Ga₂LaNiZn (space group I4̄m2, tetragonal) by PBEsol → lowest optical phonon at the zone centre (negative if imaginary) 30.58 cm⁻¹
Hf₂N₂O (space group I4/mmm, tetragonal) by PET-OMAD-S (machine-learned potential) → shear modulus (Hill average) 41.05 GPa, Young's modulus (Hill average) 113.8 GPa, elastic constant C11 204.2 GPa, elastic constant C12 143.9 GPa, elastic constant C13 134.9 GPa, elastic constant C33 269.5 GPa
Ca₂GeS₄Sn (space group P2/m, monoclinic) by GW (G0W0@HSE06) → calculated smallest direct gap 2.036 eV
CoFeGaTi (space group F4̄3m, cubic) by HSEsol (remark: without LO-TO splitting) → highest zone-center phonon 312 cm⁻¹
In2Al5P3As4 (space group R3m), -4.5% uniaxial strain along [0001] by PBEsol → calculated band gap 0.94 eV
thiophosphoryl trifluoride (PSF₃) (space group Pmn2₁, orthorhombic), at 1 gigapascals by HSE06+D3 (remark: without LO-TO splitting) → highest zone-center phonon 962 cm⁻¹
HfTi2Hg3 (space group P4/mmm) by HSE06 → lowest optical phonon at the zone centre (negative if imaginary) 57.71 cm⁻¹
LiYCu4 (space group F-43m) by MACE-MPA-0 (machine-learned potential) → formation energy -0.19 eV per atom
Ba₂F₆Mg (space group P3̄m1, trigonal) by SevenNet-0+D3(BJ) (machine-learned potential) → formation energy -3.79 eV per atom
MoS₃TeTi (space group P3m1, trigonal) by r2SCAN+rVV10 → magnetic moment 0.02 μB per atom
AgLa₂Si₃ (space group P6̄m2, hexagonal) by r²SCAN → formation energy -0.66 eV per atom
Al₃GaO₈Zn₂ (space group R3̄m, rhombohedral) by PBEsol → transverse speed of sound in a polycrystal 4.414 km/s, elastic Debye temperature 687.6 K
stannite-type Cu₂HgSe₄Sn by HISS → calculated smallest direct gap 0.825 eV; vs experiment: band gap 0.17 eV (stannite, 300 K, direct)
Cu3Au-type Ni₃Pt by PBEsol → volume 11.7 Å³ per atom
L10 PtV, +2% biaxial strain in (001), no Poisson relaxation by PET-OMat-S (machine-learned potential) → lowest optical phonon at the zone centre (negative if imaginary) 149.8 cm⁻¹
MgAg2SiTe4 (space group I-4) by PBEsol (remark: doubtful) → mean electronic relative permittivity 9.871, lattice thermal conductivity across the c axis at 300 K 1.135 W/(m K), long-wavelength refractive index (mean over directions) 3.142
Sn2Zn3Te5 (space group I-4m2) by MACE-MPA-0 (machine-learned potential) → volume 36.1 Å³ per atom
thallous chloride (TlCl) (space group Cmcm, orthorhombic) by r2SCAN+rVV10 → volume 29.4 Å³ per atom; vs experiment: TlCl (Pm-3m): volume 29.68 Å³/atom (diffraction)
AgGa₂LiTe₄ (space group I4̄, tetragonal) by PBEsol (remark: doubtful) → static dielectric constant 11.8
Al₂GaGe₂RuSc₃ (space group Amm2, orthorhombic) by HSE06 → density of states within about 0.2 eV of the Fermi level 0.171 states/eV per atom
Ti2TaSn (space group Fm-3m) by PBEsol → density of states within about 0.2 eV of the Fermi level 0.792 states/eV per atom, mean Fermi velocity 3.149 10⁵ m/s, shear modulus (Hill average) 47.59 GPa, Young's modulus (Hill average) 129.1 GPa, elastic constant C11 194.9 GPa, elastic constant C12 127.4 GPa
AsLiSr (space group P4/nmm, tetragonal) by HISS+SOC → bulk modulus 44 GPa
rocksalt lead(II) selenide, at 6 gigapascals by rVV10 → volume 27.7 Å³ per atom; vs experiment: PbSe (Fm-3m) at ambient pressure: volume 28.67 Å³/atom (298 K, diffraction)
wurtzite cadmium selenide, -0.75% uniaxial deformation along [112̄0] by PET-MAD-S 1.6 (machine-learned potential) → energy relative to the unstrained cell 0.263 meV/atom, uniaxial stress, positive in tension -0.368 GPa